[PBEsol] GeSe, sheet, -1% biaxial strain in its plane (remark: without LO-TO splitting): highest optical phonon frequency at Γ = 234 cm⁻¹
[Tersoff (force field)] GeSi3 [C2/m], at 3 GPa (remark: without LO-TO splitting): highest optical phonon frequency at Γ = 552 cm⁻¹ [expt.: Si0.75Ge0.25 (diamond-type random alloy, Fd-3m): highest zone-centre phonon 502 cm⁻¹ (film, 300 K, Raman scattering)]
[r2SCAN] fluorite-type PtGa2 [Fm-3m] (remark: without LO-TO splitting): highest optical phonon frequency at Γ = 169 cm⁻¹
[SevenNet-0 (machine-learned potential)] IrPt2PdSi4 [Pm] (remark: without LO-TO splitting): highest optical phonon frequency at Γ = 339 cm⁻¹
[PBEsol] NbNiAl2 [I-4m2], +3% biaxial strain in the (001) plane, other dimensions held (remark: without LO-TO splitting): highest optical phonon frequency at Γ = 345 cm⁻¹
[PET-OMAD-S+D3(BJ) (machine-learned potential)] Mo2SSe2Te [Cm] (remark: without LO-TO splitting): highest optical phonon frequency at Γ = 417 cm⁻¹
[PBEsol] sinoite (disilicon dinitride oxide), +3.6% biaxial strain in the (010) plane (remark: without LO-TO splitting): highest optical phonon frequency at Γ = 991 cm⁻¹
[MACE-MPA-0 (machine-learned potential)] NbS2, sheet, +3% biaxial strain in its plane (remark: without LO-TO splitting): highest optical phonon frequency at Γ = 340 cm⁻¹
[MACE-MPA-0 (machine-learned potential)] InGaAlN3 [Imm2] (remark: without LO-TO splitting): highest optical phonon frequency at Γ = 579 cm⁻¹
[PET-OMat-S (machine-learned potential)] InAuAlAs3 [Cm] (remark: without LO-TO splitting): highest optical phonon frequency at Γ = 317 cm⁻¹
[PET-OMat-S (machine-learned potential)] RuNbO4 [Cmmm] (remark: without LO-TO splitting): highest optical phonon frequency at Γ = 643 cm⁻¹
[PBE] Sn3Sb4 [P63/m] (remark: without LO-TO splitting): highest optical phonon frequency at Γ = 165 cm⁻¹